First-principles data

Crystal & Space group & Case & Functional & Remark & Result & observed \\
\hline
hexagonal LaCl$_3$ & P6$_3$/m & (0001) plane strained biaxially by -0.8% & PET-MAD-S 1.6 (machine-learned potential) & - & volume 26.7 Å³/atom & - \\
rock-salt NaCl & Fm-3m & - & SevenNet-0 (machine-learned potential) & - & volume 23.0 Å³/atom & volume 22.43 Å³/atom (298 K, diffraction) \\
ordered SnS$_{0.5}$Se$_{0.25}$Te$_{0.25}$ & Pm & - & GW (G0W0@PBEsol) & - & theoretical smallest direct gap 1.028 eV & - \\
ordered Ga$_{0.75}$Al$_{0.25}$Sb & P$\bar{4}$m2 & - & PET-OMAD-S (machine-learned potential) & without LO-TO splitting & highest zone-center phonon frequency 326 cm-1 & - \\
AlBP$_2$ & R3m & - & RPBE & - & theoretical band gap 0.64 eV & - \\
ordered Pd$_2$Ge$_{0.5}$Si$_{0.5}$ & P$\bar{6}$m2 & at 2.5 GPa & AM05 & - & volume 14.0 Å³/atom & - \\
SnBiSbTe$_4$ & - & ultrathin sheet & PW91 & - & ionization energy 5.12 eV & - \\
ordered In$_{1.5}$Ga$_{0.5}$O$_3$ & R$\bar{3}$ & R$\bar{3}$ configuration, 12% heteroatomic pairs & WC & doubtful: it includes the strain energy of another functional's geometry & energy relative to the R3 order 8.889 meV/atom & - \\